formula & space group & case & functional & remark & result & lab value \\
\hline
W3MoS8 & Imm2 & -3% uniaxial strain along [100] & optB88-vdW & - & computed band gap 1.02 eV & Mo0.25W0.75S2 (alloy, P63/mmc): optical gap = 1.9 eV (1 layer, reflectance contrast at room temperature) \\
orthorhombic Fe₃Co₃Pt₂ intermetallic & Pmmm, #47 & +2.25% [100] uniaxial strain & PBEsol & - & longest distance from Pt to its first shell of neighbours 2.605 Å & - \\
orthorhombic hafnium zirconium silicide (Hf₃Zr₄Si) & Pmm2, #25 & - & PBE & - & density 8.882 g/cm³; mean distance to the nearest neighbour 2.998 Å; lattice constant a 3.231 Å; lattice constant b 9.891 Å; lattice constant c 5.432 Å; mean distance from the Si site to its 12 nearest neighbours 3.073 Å & - \\
Re2Si & P63/mmc & - & PBEsol & doubtful: the cell is unstable against strain in DFT & elastic constant C11 -1823 GPa; elastic constant C12 2509 GPa; elastic constant C13 202.7 GPa; elastic constant C33 590.9 GPa; elastic constant C44 -30.37 GPa & - \\
Ga4Al3N4Sb3 & Cm & - & r2SCAN & - & volume 16.7 Å³ per atom & - \\
In₂SeS & - & sheet, in-plane εxx = εyy = -1.2% & PBEsol & doubtful & electron affinity 4.40 eV & - \\
orthorhombic sodium platinum oxide (Na₂PtO₂) & Immm, #71 & -1.2% isotropic strain within the (001) plane & PBEsol & - & hole mass (harmonic mean over directions) 2.630 m_e & - \\
In3Al5 & P2/m & - & r2SCAN & doubtful: the cells may differ in a second way, such as a distortion that only some of them made, so their differences needn't come from the stated change & volume 20.0 Å³ per atom & - \\
orthorhombic yttrium scandium indium nitride (Y₂ScInN₄) & Pmmm, #47 & under +4.5% shear between [100] and [010] & LDA & - & computed band gap 0.42 eV & - \\
SrTi2HfO6 & P4/mmm & - & PBE & doubtful: it includes the strain energy of another functional's geometry & energy of formation -2.72 eV per atom & - \\
cubic CuIn intermetallic & Pm-3m, #221 & - & PBE & - & volume 17.9 Å³ per atom & - \\
MoSeTe & - & sheet & HSE06 & doubtful & electron affinity 3.98 eV & - \\
orthorhombic EuAg₃Au₂ intermetallic & Cmmm, #65 & - & LDA (VWN) & - & net moment 1.17 μB per atom & - \\
hexagonal Si₃P₄ & P6₃/m, #176 & P = 0.5 GPa & PBE & - & change in volume -0.648 % & - \\
Co6ZrNiGe5 & P-6m2 & - & rev-vdW-DF2 & - & net moment 0.03 μB per atom & - \\
tetragonal Ir₂RhNiAl₄ intermetallic & P4mm, #99 & (001) biaxial strain, ε∥ = +2.25%, ε⊥ = 0 & PBE & - & mean distance to the nearest neighbour 2.612 Å; shortest distance from Ir to its first shell of neighbours 2.646 Å; longest distance from Ir to its first shell of neighbours 3.068 Å & - \\
Zn6B2C3O3 & Pmm2 & - & PBE & - & longest distance from C to its first shell of neighbours 2.273 Å & - \\
rhombohedral manganese zirconium oxide (Mn₆ZrO₈) & R-3m, #166 & - & r2SCAN & - & net moment 0.00 μB per atom & - \\
trigonal AuSbPBr & P3m1, #156 & P = 2 GPa & PBE+D3(BJ) & - & lattice constant a 3.572 Å; lattice constant c 17.55 Å; density 7.355 g/cm³; mean distance to the nearest neighbour 2.479 Å; longest distance from Au to its first shell of neighbours 2.582 Å; change in volume -4.321 % & - \\
TlIn3SbBi3 & Amm2 & -1.5% biaxial strain in the (001) plane & PBE & - & longest distance from Sb to its first shell of neighbours 3.999 Å; strain normal to the (001) plane 2.054 % & - \\
ZrTiGe2Si2 & C2 & - & optB88-vdW & - & energy of formation -0.37 eV per atom & - \\
tetragonal rubidium calcium vanadium oxide (RbCa₂V₃O₁₀) & P4/mmm, #123 & - & PBE+U & - & lattice constant a 3.743 Å; lattice constant c 14.67 Å & - \\
trigonal W₃VS₇Se & P3m1, #156 & - & r2SCAN+rVV10 & - & density of states within about 0.4 eV of the Fermi level 0.121 states/eV per atom; spin polarisation near the Fermi level -38.83 %; largest spin moment on one atom 0.953 μB & - \\
monoclinic silver indium chloride (AgInCl₄) & C2/m, #12 & +0.75% isotropic strain within the (100) plane & PBE+D3(BJ) & - & lowest optical phonon at the zone centre (negative if imaginary) 32.41 cm⁻¹; mean electronic relative permittivity 3.594; long-wavelength refractive index (mean over directions) 1.896 & - \\